{"compound": "Ca₂GaPN₄", "space_group": "Pmn2₁, no. 31", "method": "HSE", "theoretical direct gap Eg^dir [eV]": 2.66, "crystal density [g/cm^3]": 3.74, "E_hull (compound itself excluded from the hull) [meV/atom]": 196}
{"compound": "BaAgBiSe3", "space_group": "P21/c", "method": "HSE", "theoretical direct gap Eg^dir [eV]": 2.23, "crystal density [g/cm^3]": 6.67, "E_hull (compound itself excluded from the hull) [meV/atom]": 1}
{"compound": "vacancy-ordered double perovskite cesium hexachlorotellurate(IV)", "method": "HSE", "theoretical direct gap Eg^dir [eV]": 3.59}
{"compound": "Ca₂ZrF₈", "space_group": "I4̄2m, no. 121", "method": "HSE", "theoretical direct gap Eg^dir [eV]": 8.90, "theoretical Eg (with SOC) [eV]": 8.89}
{"compound": "gamma-caesium lead triiodide", "space_group": "Pnma, no. 62", "method": "HSE", "theoretical direct gap Eg^dir [eV]": 2.31}
{"compound": "Ga3AlO6", "space_group": "P-1", "lab value": "Al0.5Ga1.5O3 (alloy, monoclinic beta, C2/m): band gap = 5.15 eV (film, XPS energy loss onset)", "method": "HSE", "theoretical direct gap Eg^dir [eV]": 4.66, "theoretical Eg (with SOC) [eV]": 4.63}
{"compound": "Na₂Sb₄O₇", "space_group": "C2/c, no. 15", "lab value": "density = 4.58 g/cm³", "method": "r²SCANh", "theoretical direct gap Eg^dir [eV]": 4.24, "crystal density [g/cm^3]": 4.53, "E_hull (compound itself excluded from the hull) [meV/atom]": -6}
{"compound": "KHo₂CuSe₄", "space_group": "Cmcm, no. 63", "method": "HSE", "remark": "4f levels left out", "theoretical direct gap Eg^dir [eV]": 1.94}
{"compound": "pyrochlore bismuth tin oxide", "method": "r²SCANh", "theoretical direct gap Eg^dir [eV]": 4.19, "crystal density [g/cm^3]": 8.58, "E_hull (compound itself excluded from the hull) [meV/atom]": 27}
{"compound": "hexagonal calcium monoaluminate", "method": "HSE", "theoretical direct gap Eg^dir [eV]": 5.99}
{"compound": "SrAcCrO4", "space_group": "I4mm", "method": "HSE", "theoretical direct gap Eg^dir [eV]": 4.02}
{"compound": "tetrasulphur dinitride (S₄N₂)", "space_group": "P4₂nm, no. 102", "method": "HSE", "theoretical direct gap Eg^dir [eV]": 2.43}